DFT results

When triclinic Sn2Te5 in P1 is calculated with r2SCAN+rVV10, the formation energy is -0.06 eV per atom.
We ran DFT (r2SCAN) on monoclinic Sc5TeSe5 in C2/m and found that its formation energy is -1.79 eV per atom.
We ran r2SCAN+rVV10 on triclinic TaZnO4 in P-1 and found that its formation energy is -2.29 eV per atom.
When strontianite (SrCO3) is calculated with DFT (r2SCAN), the formation energy is -2.46 eV per atom. In the lab, it shows a formation enthalpy of -1218 kJ/mol (strontianite, 298 K).
When hexagonal Ni2CaSi in P63/mmc is calculated with DFT (LDA), the formation energy is -0.60 eV per atom.
We ran DFT (r2SCAN) on orthorhombic Mn2GdO5 and found that its formation energy is -2.70 eV per atom.
When orthorhombic Bi3Hf4Te in Pmmn is calculated with r2SCAN+D4, the formation energy is -0.41 eV per atom.
When tetragonal VZr5Sb2 in I4/mcm is calculated with DFT (r2SCAN), the formation energy is -0.56 eV per atom.
We ran DFT (r2SCAN) on cubic MoSi in P213 and found that its formation energy is -0.32 eV per atom.
We ran DFT (r2SCAN) on chalcopyrite AlAgS2 and found that its formation energy is -0.91 eV per atom.
We ran r2SCANh on monoclinic Hf7TiC16N32 in C2 and found that its formation energy is -0.60 eV per atom.
We ran DFT (r2SCAN) on hexagonal RuMnAs in P-62m and found that its formation energy is -0.39 eV per atom.
When rhombohedral GaMnV6 in R-3m is calculated with DFT (r2SCAN), the formation energy is -0.13 eV per atom.
We ran hybrid DFT (HSE06) on tetragonal Ga20Ag3LiS32 in I-42m and found that its formation energy is -0.78 eV per atom.
We ran hybrid DFT (HSE06) on zinc-blende ZnTe and found that its formation energy is -0.62 eV per atom. In experiments on it, the formation enthalpy is -119.2 kJ/mol (experimental value from handbooks).
We ran HSEsol on Hf15VO32 in Cm and found that its formation energy is -3.55 eV per atom.